Simulation summary

compound  symmetry  measured  method  formation energy [eV/atom]
Cs$_{2}$KAg$_{2}$Cl$_{5}$  #71  -  DFT (r2SCAN)  -1.60
Mn$_{3}$F$_{8}$  #3  -  r2SCAN+U  -2.80
LaCu3O4  Pm-3n  -  DFT-PBE  -1.39
Bi$_{2}$CuO$_{2}$I$_{3}$  #11  -  r2SCAN+rVV10  -0.85
Na$_{3}$AlAs$_{2}$  #72  -  DFT (r2SCAN)  -0.67
Sr$_{2}$CrOsO$_{6}$  #87  -  DFT (r2SCAN)  -2.43
orthorhombic strontium hydride  -  formation enthalpy = -176.6 kJ/mol, or -0.60999 eV/atom (combustion or solution calorimetry)  DFT-PBE  -0.54
samarium orthoferrite  #161  SmFeO3 (Pnma): formation enthalpy = -1355 kJ/mol, or -2.809 eV/atom (298.15 K, solid-state electrochemical cells and DSC)  DFT (r2SCAN)  -2.75
LiLa4NiO8  Cmmm  -  r2SCAN+U  -3.16
Hf$_{7}$O$_{8}$N$_{4}$  #1  -  DFT-PBE  -2.74
GdLuAl$_{4}$  #216  -  DFT (r2SCAN)  -0.55
Ta$_{2}$Ni$_{2}$In  #127  -  DFT (r2SCAN)  -0.15